Simulation summary

- Hg1 Pb4 Rh1 (space group #97), +1.5% axial strain in the [100] direction: PET-OMAD-S (machine-learned potential) V/N 24.6 Å³ per atom
- Ba1 Ga5 (space group #191): r2SCAN (remark: without LO-TO splitting) highest Γ-point phonon frequency 169 1/cm
- ordered Sn1.5Ge0.5C (space group #156): r2SCAN D_calc 6.108 g/cm³, ⟨dNN⟩ 2.317 angstrom, a-axis length 3.603 angstrom, c lattice constant 21.90 angstrom, average distance from the Sn site to its first coordination shell 2.349 angstrom
- Al2 Ga2 In1 N5 (space group #160), +1% isotropic strain within the (0001) plane: SevenNet-l3i5 (machine-learned potential) energy difference ΔE with respect to the unstrained lattice 2.975 meV/atom, average in-plane stress (σxx + σyy)/2 (tensile > 0) 4.742 GPa
- B1 In1 P2 (space group #160): PBE+D3(BJ) (remark: doubtful: the gap is so narrow that the bands may be crossed or inverted) computed smallest valence-to-conduction band gap at the same k-point 0.194 eV
- tausonite (SrTiO3): PBEsol V/N 11.8 Å³ per atom [measured: volume 11.91 Å³/atom (diffraction)]
- Mn1 P3 Sr3 (space group #64): PBE a-axis length 18.58 angstrom, lattice parameter b 6.440 angstrom, c lattice constant 12.32 angstrom
- Ga1 Sb4 Y3 (space group #156), at 8 gigapascals: PBE0@PBE (remark: doubtful: the step to a band edge, which was taken from another method's bands, may not hold here) computed bandgap 1.09 eV